When monoclinic Sr₂MgZr₃N₆ (strontium magnesium zirconium nitride) in C2/m, monoclinic is calculated with PBEsol, the volume is 13.5 A^3/atom.
When Y4AgZn in P4/mmm is calculated with MACE-MPA-0 (machine-learned potential), the bulk elastic modulus is 49 GPa.
We ran N12 on In3Al3NP5 in P3m1 and found that its bulk elastic modulus is 86 GPa.
We ran HSE06 on orthorhombic Ga₃P₂Sb in Imm2, orthorhombic and found that its computed minimum direct band gap is 1.559 eV. In experiments on Ga3P2Sb (alloy, F-43m), the band gap is 1.7 eV (film, spectroscopic ellipsometry).